{"compound": "rhombohedral Ge₂Se₃", "space_group": "R-3m", "system": "Sb(Se) defect (6-fold site), substituted fraction x = 1/21", "method": "r2SCAN+rVV10", "substitution energy E_sub [eV]": 0.71}
{"compound": "trigonal In₆Cu₃Co", "space_group": "P3m1", "method": "GGA-PBEsol", "V/N [Å³ per atom]": 18.2}
{"compound": "monoclinic Al₆N₂P₃As", "space_group": "Cm", "system": "neutral P(N) defect (site 2 of 2), cell size N_atoms = 36", "method": "GGA-PBEsol", "computed maximum bandgap in the neighbourhood of the Fermi energy [eV]": 0.633, "computed energy gap between occupied and unoccupied states [eV]": 0.633}
{"compound": "fluorite-type Sn₂Pt", "system": "(110) surface, film thickness 11.4 Å", "method": "HSE", "electronic DOS in a window of about ±0.2 eV centered on the Fermi energy [states/eV per atom]": 0.329}
{"compound": "tetragonal Pt₁₂Rh₂Ir", "space_group": "I4/m", "method": "GGA-PBEsol", "V/N [Å³ per atom]": 14.7}
{"compound": "tetragonal Pd₂BaP₄", "space_group": "I4/mmm", "system": "(100) surface, film thickness 6.8 Å", "method": "r2SCAN+rVV10", "electronic DOS in a window of about ±0.2 eV centered on the Fermi energy [states/eV per atom]": 0.202}
{"compound": "tetragonal NiPt₈", "space_group": "I4/mmm", "method": "GGA-PBEsol", "computed VBM–CBM gap [eV]": 0.00}
{"compound": "Sc5As4S", "space_group": "I4/m", "system": "Sb substituting for As, 1 in 16", "method": "r²SCAN", "electronic DOS in a window of about ±0.4 eV centered on the Fermi energy [states/eV per atom]": 0.241}
{"compound": "monoclinic FrAsH", "space_group": "C2/m", "system": "(010) surface, film thickness 11.5 Å", "method": "r2SCAN+SOC", "remark": "doubtful: it includes the strain energy of another functional's geometry", "surface energy per unit area [J/m^2]": 0.34}
{"compound": "orthorhombic Mg₂RaS₃", "space_group": "Immm", "system": "Bi(S) defect (6-fold site), substituted fraction x = 1/27", "method": "DD-r2SCANH", "computed energy gap between occupied and unoccupied states [eV]": 1.723, "net spin magnetic moment per cell [μB]": 1, "largest single-site spin moment (m_max) [μB]": 0.367}
{"compound": "rhombohedral Bi₂SbTe", "space_group": "R-3m", "system": "(11-20) surface, film thickness 9.2 Å", "method": "r²SCAN", "remark": "doubtful", "electronic DOS in a window of about ±0.2 eV centered on the Fermi energy [states/eV per atom]": 0.397}
{"compound": "orthorhombic BiCaO₂I", "space_group": "Cmcm", "system": "(110) surface, film thickness 10.5 Å", "method": "GGA-PBEsol", "ionization potential (IP) [eV]": 5.24}
{"compound": "α-Cs₃Sb₂Cl₉", "space_group": "P-3m1", "system": "Cd(Sb) defect, 16.7% Cd-doped", "method": "vdW-DF3-opt1", "computed maximum bandgap in the neighbourhood of the Fermi energy [eV]": 2.503, "computed energy gap between occupied and unoccupied states [eV]": 0.000, "measured": "undoped Cs3Sb2Cl9 (P-3m1): optical gap 2.86 eV (295 K, UV-vis absorption)"}
{"compound": "Cs2MoF6", "space_group": "P-3m1", "system": "Rb substituting for Cs, 1 in 6", "method": "revPBE0", "remark": "doubtful: the cells may differ in a second way, such as a distortion that only some of them made, so their differences needn't come from the stated change", "computed maximum bandgap in the neighbourhood of the Fermi energy [eV]": 3.827, "computed energy gap between occupied and unoccupied states [eV]": 3.209}
{"compound": "Cs2SeCl6", "space_group": "Fm-3m", "system": "(110) surface, 14.5 Å film", "method": "HSE", "mean nearest-neighbor separation [angstrom]": 2.669, "slab thickness between the outermost nuclei [angstrom]": 14.49, "closest atom–atom distance [angstrom]": 2.336}
{"compound": "PdPt3Cu4", "space_group": "Im-3m", "method": "EAM (force field)", "max. Γ phonon freq. (computed cell) [1/cm]": 260.9, "mixing energy relative to PdCu and PtCu in the Pm-3m structure [meV atom⁻¹]": 24.73}
{"compound": "SnAuPdSb", "system": "(11-20) surface slab, film thickness ~8 Å", "method": "optPBE-vdW", "computed VBM–CBM gap [eV]": 0.00}
{"compound": "wurtzite GaP", "space_group": "P63mc", "system": "Se substituting for Ga, 12.5% Se", "method": "mBEEF", "computed maximum bandgap in the neighbourhood of the Fermi energy [eV]": 0.427, "computed energy gap between occupied and unoccupied states [eV]": 0.000, "measured": "GaP (P63mc): band gap 2.19 eV (nanostructure, film, 10 K, photoluminescence excitation)"}
{"compound": "cubic InCo₄O₈", "space_group": "F-43m", "system": "(001) surface, film thickness 4.1 Å", "method": "HSE12", "remark": "doubtful: this k-mesh is coarse for a metal", "E_vac − E_CBM [eV]": 5.37}
{"compound": "orthorhombic ZrSi₂", "space_group": "Cmcm", "system": "(100) surface, film thickness 9.2 Å", "method": "GGA-PBEsol", "electron work function [eV]": 4.44, "measured": "ZrSi2 (Cmcm): work function 3.95 eV"}
{"compound": "TaHfSi", "system": "(001) surface slab, thickness: approx. 7 Å, indexing: ordered cell, substitution: Zr for outermost Hf", "method": "HSE", "computed VBM–CBM gap [eV]": 0.00}
{"compound": "orthorhombic Cu₃Sr₂O₅", "space_group": "Cmmm", "system": "N(O) defect (site 2 of 3), substituted fraction x = 1/20", "method": "r²SCAN", "lattice parameter a [angstrom]": 3.899, "lattice parameter b [angstrom]": 19.34, "unit cell dimension c [angstrom]": 3.489, "mean dopant-site bond length (CN = 3) [angstrom]": 1.883, "relative change in volume per atom [%]": 0.075}
{"compound": "tetragonal TiGeO₄", "space_group": "I-4m2", "system": "(100) surface, film thickness 9.3 Å", "method": "HSE", "computed minimum vertical band gap [eV]": 4.488}
{"compound": "hexagonal ZnSc₃O", "space_group": "P6₃/m", "system": "neutral Cᵢ defect, cell size N_atoms = 30", "method": "optB88-vdW", "electronic DOS in a window of about ±0.4 eV centered on the Fermi energy [states/eV per atom]": 0.775}
{"compound": "CuAsTe3", "space_group": "Cmc21", "system": "(100) surface, 8.5 Å film", "method": "optPBE-vdW", "remark": "doubtful: it includes the strain energy of another functional's geometry", "surface energy per unit area [J/m^2]": 0.26}
{"compound": "cubic AlSb", "space_group": "F-43m", "system": "Ru(Al) defect, substituted fraction x = 1/16", "method": "r²SCAN", "net spin magnetic moment per cell [μB]": 1, "largest single-site spin moment (m_max) [μB]": 0.677}
{"compound": "orthorhombic WMgCa₂N₄", "space_group": "Pmn2₁", "system": "(110) surface, film thickness 9.5 Å", "method": "SCAN", "computed minimum vertical band gap [eV]": 2.396}
{"compound": "tetragonal CuAg₁₂Au₃", "space_group": "P4/mmm", "method": "HSE", "remark": "doubtful", "electronic DOS in a window of about ±0.4 eV centered on the Fermi energy [states/eV per atom]": 0.249}
{"compound": "Rb4PtAs2", "space_group": "R-3m", "system": "P substituting for As, 1 in 8", "method": "GGA-PBEsol", "electronic DOS in a window of about ±0.4 eV centered on the Fermi energy [states/eV per atom]": 0.681}
{"compound": "MnFePt6Ni", "space_group": "Fmm2", "method": "HSE", "electronic DOS in a window of about ±0.4 eV centered on the Fermi energy [states/eV per atom]": 0.332, "electron spin polarization in an energy window around EF [%]": -12.29, "largest single-site spin moment (m_max) [μB]": 4.159}
{"compound": "hexagonal Ga₂CoHf₆", "space_group": "P-62m", "method": "r2SCAN+SOC", "electronic DOS in a window of about ±0.4 eV centered on the Fermi energy [states/eV per atom]": 0.923}
{"compound": "AgSeO3", "system": "sheet", "method": "BLYP", "electronic DOS in a window of about ±0.4 eV centered on the Fermi energy [states/eV per atom]": 0.429}